DFT results

Task: estimate the TPSSh result for the barium zinc arsenide BaZn2As2 (space group P-3m1) (+2% biaxial strain in the (0001) plane).
Answer: computed band gap 0.65 eV
Experiment gives unstrained BaZn2As2 (tetragonal ThCr2Si2-type (beta), I4/mmm) a band gap of 0.23 eV (ceramic, four-probe dc conductivity).

Q: What does optB88-vdW give for C2 Ge1 Pb1 (space group P3m1)?
A: The computed band gap is 0.00 eV.

Task: estimate the PET-OMat-S (machine-learned potential) result for the titanium niobium nitride Ti3Nb4N7 (space group R-3m) (remark: without LO-TO splitting).
Answer: highest zone-center phonon frequency 563 cm⁻¹

Q: What does r2SCAN give for the Nb-Ag compound NbAg2 (space group P6/mmm)?
A: The bulk modulus is 149 GPa.